compound & space group & method & E$_{form}$ [eV atom⁻¹] & observed \\
\hline
Zn$_{3}$PtPdIrCoCr & #99 & r2SCAN & -0.36 & - \\
Be2PCl & I-42d & r2SCAN & -0.67 & - \\
Sn$_{5}$Te$_{4}$ & #129 & r2SCAN+rVV10 & -0.23 & - \\
Bi2IrO5 & C2/m & r2SCAN+rVV10 & -1.15 & - \\
ScCu$_{3}$O$_{6}$ & #15 & r2SCAN & -1.35 & - \\
InPtSi$_{2}$ & #14 & r2SCAN & -0.33 & - \\
CdSrFr$_{2}$At$_{6}$ & #14 & r2SCAN+rVV10 & -1.26 & - \\
CrNi$_{6}$O$_{8}$ & #225 & r2SCAN+U & -1.36 & - \\
V$_{2}$O$_{5}$ (vanadium pentoxide) & #14 & r2SCAN+rVV10 & -2.43 & V2O5 (Pmmn): formation enthalpy = -1551 kJ/mol (powder, 298 K, standard enthalpy quoted from the CRC Handbook) \\
Ta$_{2}$Ti$_{3}$N$_{4}$ & #5 & r2SCAN & -1.59 & - \\
Bi2B9S9 & P-3m1 & r2SCAN+rVV10 & -0.41 & - \\
BaVO(H$_{2}$PO$_{4}$)(PO$_{4}$)·H$_{2}$O & #14 & r2SCAN+U & -2.24 & - \\